Computed values

Mo3 S8 W1 [Pm] was studied in DFT (LDA) (remark: doubtful: it includes the strain energy of another functional's geometry), where its heat of formation equals -0.88 eV/atom.
Within PET-MAD-S 1.6 (machine-learned potential), zinc-blende SiSn is found to have a cell volume per atom of 27.4 Å3/atom.
Within DFT-PBEsol, Al1 Bi2 O6 Ti1 [I4/m] (at 3 GPa) is found to have a cell volume per atom of 11.4 Å3/atom.
Within DFT-PBE, CaCrCl5 [C2/c] is found to have a net magnetic moment μ of 0.43 μ_B/atom.
Within DFT-PBE, Au1 F6 Na2 Y1 [Fm-3m] is found to have a cell volume per atom of 19.5 Å3/atom.
As1 Cu1 Mn1 [Pmm2] (+1% biaxial strain in the (001) plane, other dimensions held) was studied in SevenNet-l3i5 (machine-learned potential), where its total energy per atom referenced to zero strain equals 1.195 meV/atom and its mean in-plane stress (negative in compression) equals 1.279 GPa.
As1 Bi3 Ca2 Mg4 [Cm] (+2.4% uniaxial strain along [001], other dimensions held) was studied in MACE-MPA-0 (machine-learned potential), where its total energy per atom referenced to zero strain equals 3.289 meV/atom and its σ (uniaxial, tension positive) equals 1.502 GPa.
Within WC, ZrGa2-type TiAl2 is found to have a D(E) averaged from about 0.2 eV below to about 0.2 eV above E_F of 0.441 states/eV per atom.
SiGe [Pmma] (+3.6% uniaxial strain along [001]) was studied in DFT-PBEsol, where its total energy per atom referenced to zero strain equals 9.326 meV/atom and its σ (uniaxial, tension positive) equals 3.945 GPa.
O2 Ti1 [P6_222] was studied in DFT (r2SCAN), where its computed band gap equals 3.89 eV. In experiments on O2 Ti1 (phase not stated), the band gap is 3.0 eV (298 K).
Ge9 Si1 [I-4m2] (+2.4% biaxial strain in the (001) plane) was studied in hybrid DFT (HSE06), where its computed band gap equals 0.53 eV.
Within DFT-PBE, Mo1 O5 W1 [I4mm] (at 20 GPa) is found to have a D(E) averaged from about 0.2 eV below to about 0.2 eV above E_F of 0.469 states/eV per atom.
Within DFT-PBE, Ge3 Ni3 Pt1 Si1 [Pm] (-2.4% uniaxial strain along [001], other dimensions held) is found to have a D(E) averaged from about 0.2 eV below to about 0.2 eV above E_F of 0.303 states/eV per atom, a total energy per atom referenced to zero strain of 5.532 meV/atom and a σ (uniaxial, tension positive) of -5.128 GPa.
Within MEAM (force field), N1 Ti1 (at 12 GPa) is found to have a cell volume per atom of 9.1 Å3/atom. In the lab, N1 Ti1 (Fm-3m) at ambient pressure shows a volume of 9.51 Å³/atom (diffraction).
In1 O3 Sc1 [R32] was studied in DFT-PBEsol, where its G_Hill equals 67.43 GPa, its Young's modulus (Voigt–Reuss–Hill average) equals 178.8 GPa, its C11 equals 286.5 GPa, its C12 equals 150.7 GPa and its C13 equals 115.6 GPa.
Pt1 S4 Zr1 [P2/m] was studied in PBE0@PBE (remark: doubtful: the step to a band edge, which was taken from another method's bands, may not hold here), where its computed band gap equals 1.80 eV.
cubic K2SiF6 [Fm-3m] was studied in DFT (r2SCAN), where its minimum optical phonon frequency ω_min at the Γ point (imaginary modes negative) equals 69.01 cm⁻¹, its direction-averaged optical dielectric constant equals 1.863, its directionally averaged long-wavelength refractive index equals 1.365 and its optical birefringence (extraordinary minus ordinary) equals 0.000. As measured, it has a refractive index of 1.3391 (I1_1 type, at 589 nm).
Within DFT-PBEsol, Ru2 Ti1 W1 [P4/mmm] is found to have an elastic Debye temperature θ_D of 412.2 K.
Within AM05, Ba1 O9 Sn3 Sr2 [P4/mmm] is found to have a cell volume per atom of 13.9 Å3/atom.
Within DFT-PBE, Al2NP [P3m1] (+2.4% biaxial strain in the (0001) plane) is found to have a cell volume per atom of 16.0 Å3/atom.
Ba3 Hg6 In1 Mn4 [Immm] was studied in DFT-PBE, where its net magnetic moment μ equals 1.10 μ_B/atom.
Within DFT (r2SCAN), BaPbSr2Hf4O12 [I4/mmm] is found to have a cell volume per atom of 14.0 Å3/atom.
Within PET-OMAD-S (machine-learned potential), Al4GaP4Sb [Cm] (-3% biaxial strain in the (001) plane) is found to have a cell volume per atom of 21.1 Å3/atom.
Within DFT (r2SCAN), ZnAl7 [P4/mmm] is found to have a cell volume per atom of 15.8 Å3/atom.